L21 MnCo2Si, (001) biaxial strain, ε = -1.2% / PBEsol / atomic volume 10.6 Å³ per atom [experiment: unstrained MnCo2Si (Fm-3m): volume = 11.09 Å³/atom (diffraction)]
tetragonal NdAuIn3 in I4mm, tetragonal, with the lattice vectors of NdCuIn3 / PBEsol+U / magnetization M 0.62 μ_B/atom
hexagonal Au2Al in P63/mmc, hexagonal / PBEsol / atomic volume 16.3 Å³ per atom
hcp In / r²SCAN / DOS near EF (about ±0.2 eV) 0.445 states/eV per atom / average band velocity magnitude at EF 14.40 10⁵ m/s / E − E(I4/mmm) 10.77 meV/atom
orthorhombic Cu3AsS3Se in Amm2, orthorhombic / PBEsol / atomic volume 18.5 Å³ per atom
Mn3NbFe2 in P4/mmm / LDA (remark: doubtful: it relaxed to a cell whose proportions differ from the given one's by over 8%) / magnetization M 1.04 μ_B/atom
orthorhombic BaZnCdGa2 in Imm2, orthorhombic, with the lattice vectors of BaZnInGa2 / r²SCAN / average nearest-neighbour interatomic distance 2.849 Å / avg. NN distance at the Cd site (4 neighbors) 2.747 Å
trigonal BaSr2Ti3O9 in P-3m1, trigonal, (0001) biaxial strain, ε = +1.6% / mBJ / harmonic mean of the directional hole effective masses 1.469 m0